SrCaSeTe [R3m]; PET-OMat-S+D3(BJ) (machine-learned potential); V/N 31 Å³ per atom
zinc-blende InP [F-43m]; DFT-PBEsol; V/N 25 Å³ per atom; vs experiment: volume 25.27 Å³/atom (diffraction)
GePb2Si2C4Sn [P1], -0.5% uniaxial strain along [001]; OFR2; V/N 16 Å³ per atom
Zr6Ta3Ir2Rh [Cmmm], +2.25% biaxial strain in the (100) plane; PET-OMAD-S (machine-learned potential); V/N 19 Å³ per atom
CaAg3Ga [I4mm]; PET-OMat-S (machine-learned potential); V/N 22 Å³ per atom
Ag2Co2Ba4CN [I4/mmm]; DFT-PBEsol; V/N 23 Å³ per atom
manganese chromium aluminum boride (Mn3CrAl2B4) [Cm]; DFT-PBEsol; V/N 9 Å³ per atom
titanium aluminum carbide (TiAlC2) [P-6m2]; PET-OMat-S (machine-learned potential); V/N 12 Å³ per atom
LiHSe [Cc], -1.6% uniaxial strain along [001]; DFT-PBEsol; V/N 17 Å³ per atom
Ag-Ta-Nb-Mo compound AgTaNbMo3 [Cmm2]; DFT (r2SCAN); V/N 17 Å³ per atom
K2NiF4-type MgRb2F4; r²SCAN+D3(BJ); V/N 16 Å³ per atom
silver lead bromide (AgPbBr3) [Pm], -1.2% biaxial strain in the (001) plane; r²SCAN+rVV10; V/N 35 Å³ per atom
Mn-Ni compound Mn3Ni [Pm-3m]; PET-OMat-S (machine-learned potential); V/N 11 Å³ per atom
Ca-Pd-Au compound CaPdAu4 [Amm2]; DFT (r2SCAN); V/N 20 Å³ per atom
Sr-Cu-Sn compound SrCuSn [P63/mmc]; DFT (LDA); V/N 25 Å³ per atom
gallium indium nitride (GaIn4N5) [Imm2]; r²SCAN+D3(BJ)-ATM; V/N 15 Å³ per atom
Al2GaN2Sb [P21]; DFT (r2SCAN); V/N 15 Å³ per atom
lithium magnesium zinc arsenide (Li2MgZnAs2) [P-4m2]; DFT (r2SCAN); V/N 18 Å³ per atom
PbRb2GeBr6 [R-3], at 3 GPa; optB88-vdW; V/N 33 Å³ per atom
Pt-Co-Cu-Al compound PtCoCuAl2 [Cm]; DFT-PBEsol; V/N 14 Å³ per atom
lithium copper aluminum sulfide (LiCuAl2S4) [I-4]; DFT (r2SCAN); V/N 19 Å³ per atom
Mn-Co-Ni-Zn compound MnCoNiZn [F-43m]; r²SCAN+rVV10; V/N 12 Å³ per atom
Ta-Nb-Zn compound TaNb6Zn [Pm-3]; BEEF-vdW; V/N 18 Å³ per atom
chalcopyrite CuBSe2; HISS+SOC; V/N 17 Å³ per atom